Simulation summary

compound & space group & case & theory & volume per atom [A^3/atom] & measured \\
\hline
ordered AlP$_{0.25}$As$_{0.75}$ & P-43m & - & rSCAN & 22 & - \\
Ru2FeSn & Fm-3m & - & DFT-PBEsol & 15 & volume = 14.91 Å³/atom (diffraction) \\
AlIn$_2$As$_3$ & P3m1 & - & PBE+D3(BJ) & 27 & - \\
Li2NiIn & F-43m & +2.4% biaxial strain in the (111) plane & SevenNet-0 (machine-learned potential) & 16 & - \\
NaCl-type hafnium carbide & - & - & DFT-PBE & 13 & - \\
GeAl$_2$SiO$_6$ & P-6m2 & at 3 gigapascals & DFT-PBE & 10 & - \\
1T-PtSe2 & P-3m1 & +1.2% uniaxial strain along [1-100] & PBE+D3(BJ) & 20 & unstrained PtSe2 (P-3m1): volume = 20.18 Å³/atom (diffraction) \\
CuLi$_4$AsF$_3$ & P6/mmm & uniaxial strain ε = +1.5% along [0001] & PET-OMat-S (machine-learned potential) & 13 & - \\
MgHgPb$_3$Te$_5$ & R3m & - & revPBE & 33 & - \\
AlInSc$_2$N$_4$ & Cm & at 10 gigapascals & PET-OMat-S (machine-learned potential) & 11 & - \\
FeMgO$_2$ & P4/mmm & - & SevenNet-l3i5 (machine-learned potential) & 11 & - \\
silica (SiO$_2$) & P6$_2$22 & biaxially strained by +1% in the (0001) plane & PET-OMAD-S (machine-learned potential) & 14 & unstrained SiO2 (P6222): volume = 13.23 Å³/atom (diffraction) \\
cubic perovskite lead zirconate & - & - & DFT-r2SCAN & 14 & PbZrO3 (Pbam): volume = 14.27 Å³/atom (100 K, diffraction) \\
InBP2 & R3m & -1% biaxial strain in the (0001) plane & DFT-PBE & 18 & - \\
Rb3Ca2Cl7 & I4/mmm & +1% biaxial strain in the (110) plane & DFT-PBEsol & 32 & - \\
Al$_3$B$_5$As$_8$ & Cm & - & DFT (LDA) & 17 & - \\